{"compound": "Hf7TiO16", "space_group": "P-1", "method": "r2SCANh", "static k value": 19.8}
{"compound": "MgO", "space_group": "Fm-3m", "method": "r²SCAN", "static k value": 9.8, "experiment": "static permittivity 9.95"}
{"compound": "BaAg(SO4)2", "space_group": "C2/m", "method": "r2SCAN, with HSE06's ε∞", "static k value": 8.4}
{"compound": "Bi2(SO4)3", "space_group": "C2/c", "method": "HSE06", "static k value": 15.3}